[PBEsol] bismuth vanadate (C2): cell volume per atom = 14.9 Å³ per atom [lab value: BiVO4 (Pbcn): volume 13.44 Å³/atom (diffraction)]
[PET-OMat-S+D3(BJ) (machine-learned potential)] hafnium tin sulfide (HfSnS4) (Cm): cell volume per atom = 22.2 Å³ per atom
[optPBE-vdW] Ga2SbAs (Cm): cell volume per atom = 27.2 Å³ per atom
[HSE06] In2Al3P4As (R3m): cell volume per atom = 23.0 Å³ per atom